First-principles data

revTPSS gives alpha-As2Te3 [C2/m] an a of 14.545 angstrom, a b of 4.008 angstrom, a lattice parameter c of 9.832 angstrom and a unit cell parameter beta of 94.18 deg. When it is measured, a = 14.4 Å (300 K, on the paper's own axes).
revPBE gives 1T-hafnium ditelluride [P$\bar{3}$m1] (remark: it relaxed far from the starting structure) an a of 4.030 angstrom and a lattice parameter c of 9.962 angstrom. In experiments on it, a = 3.949, c = 6.651 Å (octahedral, metal-rich sample).
optB88-vdW predicts that CsCuS6 [P-1] has an a of 7.134 angstrom, a b of 10.718 angstrom, a lattice parameter c of 11.236 angstrom, a unit cell angle ∠(b, c) of 74.58 deg, a unit cell parameter beta of 86.74 deg and a lattice angle γ of 78.43 deg.
revPBE+D3 predicts that orthorhombic perovskite terbium orthoferrite has an a of 5.649 angstrom, a b of 7.618 angstrom and a lattice parameter c of 5.282 angstrom. When it is measured, a = 5.33, b = 5.6, c = 7.65 Å (orthorhombic perovskite, single crystal, 300 K, Pbnm setting, x-ray diffraction, on the paper's own axes).
rev-vdW-DF2 predicts that fluorite-type mercury(II) fluoride has an a of 5.592 angstrom. When HgF2 (Fm-3m) is measured, a = 5.54 Å (fluorite type).
r2SCAN+D3 predicts that Pb [Fm-3m] has an a of 4.959 angstrom. Measurements on it find a = 4.95 Å (polycrystal, 298 K, X-ray powder diffraction).
rev-vdW-DF2 predicts that Cs4Ge(P2Se6)2 [Pca21] has an a of 14.300 angstrom, a b of 7.527 angstrom and a lattice parameter c of 24.639 angstrom. When it is measured, a = 14.327, b = 7.62, c = 24.63 Å (293 K, diffraction, on the paper's own axes).
HSE06+D3 predicts that hexagonal Ga$_{3}$Nd$_{3}$Ge$_{2}$O$_{10}$S$_{3}$ [P$\bar{6}$2c] has an a of 9.968 angstrom and a lattice parameter c of 7.291 angstrom. Measurements on it find a = 10.016, c = 7.337 Å (hexagonal, single crystal).
BEEF-vdW gives rhombohedral boron subphosphide [R$\bar{3}$m] an a of 5.993 angstrom and a lattice parameter c of 11.858 angstrom. As measured, it has a = 5.99, c = 11.84 Å (rhombohedral).
PBE predicts that olivine-type cadmium orthogermanate [Pnma] has an a of 11.382 angstrom, a b of 6.675 angstrom and a lattice parameter c of 5.277 angstrom. When it is measured, a = 11.12, b = 6.57, c = 5.19 Å (diffraction, on the paper's own axes).
r2SCAN+D4 gives CdMoTeO6 [P-421m] an a of 5.275 angstrom and a lattice parameter c of 9.053 angstrom. As measured, it has a = 5.284 Å (tetragonal).
PBE gives CsTa3O12Se2 [P-3m1] an a of 5.592 angstrom and a lattice parameter c of 10.998 angstrom. Experimentally, it has a = 5.515, c = 10.571 Å (293 K, diffraction).
r2SCAN-L gives tellurobismuthite (bismuth(III) telluride) an a of 4.421 angstrom and a lattice parameter c of 32.886 angstrom. In experiments on it, a = 4.383, c = 30.487 Å (293 K, maximum-melting composition, slightly Bi-rich).
AM05 gives LaFe4Sb12 [Im-3] an a of 9.037 angstrom. Measurements on it find a = 9.139 Å (filled skutterudite).
optB86b-vdW predicts that Heusler LiPd2Ge [Fm-3m] has an a of 6.033 angstrom. When it is measured, a = 6.008 Å (Heusler L21, 300 K, powder XRD).
PBEsol predicts that wurtz-stannite GaCd$_{2}$AgS$_{4}$ has an a of 8.068 angstrom, a b of 6.884 angstrom and a lattice parameter c of 6.576 angstrom. In the lab, it shows a = 8.139, b = 6.939, c = 6.601 Å (on the paper's own axes).